Computed values

Formula; Symmetry; System; Theory; Remark; Result; lab value
AgZn2RhO4; P-3m1; -; HSE06; -; total magnetic moment per atom 0.00 μB per atom; -
Rb5CuPu6Cl36; P3; -; r2SCAN+U; the magnetic order is undecided; "highest magnetic moment on any atom 3.40 Bohr magnetons; saturation magnetization 0.00 T; FM stabilisation energy against the most favourable competing order 0.0 meV per magnetic atom"; -
Nb4O5; P42/nmc; -; r²SCAN; -; volume 11.9 A^3/atom; volume 11.83 Å³/atom (diffraction)
Sc10V4O25 (1 1 2); I-4; on: anion; r2SCAN+U; -; energy of adsorption Ead of H bound to an anion -1.36 eV; -